Calculated properties

| formula | symmetry | case | theory | remark | result | experimental value |
|---|---|---|---|---|---|---|
| CuBi2TiO6 | P4mm | - | PBE+D3(BJ) | - | net spin moment 0.10 μB per atom | - |
| trigonal Ge3P4 | P31c | - | GGA-PBEsol | doubtful: the gap is so narrow that the bands may be crossed or inverted | calculated minimum vertical band gap 0.138 eV | - |
| orthorhombic YAl3N4 | Cmmm | under biaxial strain of -1.5% in the (001) plane | MACE-MPA-0+D3(BJ) (machine-learned potential) | - | total energy per atom referenced to zero strain 7.672 meV per atom; average in-plane stress (tensile positive) -8.512 GPa | - |
| trigonal ordered Cd0.5Hg0.5Se | P3m1 | - | MACE-MPA-0 (machine-learned potential) | - | lowest q = 0 optical phonon frequency ν_opt (minus sign if imaginary) 28.63 cm-1 | - |
| monoclinic Ti2NbVO8 | Cm | under biaxial strain of +2% in the (001) plane | r²SCAN | - | calculated band-gap energy 0.00 eV | - |
| trigonal Ga3Al3As5Sb | P3m1 | under biaxial strain of -1% in the (0001) plane | GFN1-xTB (tight binding) | - | atomic volume 23.3 Å³/atom | - |
| orthorhombic TlGaPAs | Pmm2 | uniaxially strained by +1% along [001] | GGA-PBEsol | - | maximum first-shell bond length around gallium 2.469 Å; mean lateral strain ε_lat -0.335 % | - |
| Sn3S2Se4 | P3m1 | +1.5% uniaxial strain along [1-100], other dimensions held | r2SCAN+D3(BJ) | - | calculated minimum vertical band gap 1.308 eV | - |
| tetragonal In2AlP2Sb | I-4m2 | under biaxial strain of -0.75% in the (001) plane | LDA | doubtful: the gap is so narrow that the bands may be crossed or inverted | calculated band-gap energy 0.09 eV | - |
| Sr2NbTiO6 | P4/mmm | +4.5% biaxial strain in the (001) plane | GGA-PBEsol | - | atomic volume 13.3 Å³/atom | - |
| hexagonal HfWN2 | P-6m2 | - | WC | - | electronic density of states near the Fermi level (within about 0.2 eV) 0.330 states/eV per atom; Fermi-surface average of v_F 2.748 10⁵ m/s | - |
| rhombohedral EuCdSTe | R3m | - | GGA-PBE | - | net spin moment 1.75 μB per atom | - |
| tetragonal Sr2HfZrO6 | P4/mmm | - | LAK | - | calculated minimum vertical band gap 4.552 eV | - |
| monoclinic Bi2Sb2Se3STe2 | Pm | - | PET-OMAD-S+D3(BJ) (machine-learned potential) | - | atomic volume 26.8 Å³/atom | - |
| cubic HfZrPtAl | F-43m | - | GGA-PBEsol | - | heat of formation -0.37 eV/atom | - |
| monoclinic Au2P3 | C2/m | uniaxially strained by +1.5% along [001] | GGA-PBEsol | - | atomic volume 18.6 Å³/atom | unstrained Au2P3 (C2/m): volume = 18.77 Å³/atom (diffraction) |
| monoclinic ordered PdGe0.125Si0.875 | Pm | - | GGA-PBE | - | electronic density of states near the Fermi level (within about 0.4 eV) 0.278 states/eV per atom | - |
| SnSi7 | I-42m | on the lattice of GeSi7 | r²SCAN | - | bulk modulus B 112 GPa | - |
| Mn2CoPdGe2 | P-6m2 | - | MACE-MPA-0 (machine-learned potential) | - | lowest q = 0 optical phonon frequency ν_opt (minus sign if imaginary) -43.57 cm-1 | - |
| monoclinic TiVO4 | P21/c | - | HSE | - | max. atomic spin moment m_s 0.811 μB | - |
| Cd3SeTe2 | Imm2 | - | r2SCAN+rVV10 | - | atomic volume 32.5 Å³/atom | - |
| wurtzite GaP | - | - | r²SCAN | - | calculated minimum vertical band gap 1.739 eV | GaP (wurtzite, P63mc): band gap = 2.13 eV (nanostructure, 4 K) |
| PbMgO2 | - | sheet | r2SCAN+rVV10 | - | E_vac − E_CBM 1.94 eV | - |
| SrBi2O6 | P-31m | -1.5% uniaxial strain along [0001] | MACE-MPA-0 (machine-learned potential) | - | lowest q = 0 optical phonon frequency ν_opt (minus sign if imaginary) 78.81 cm-1 | - |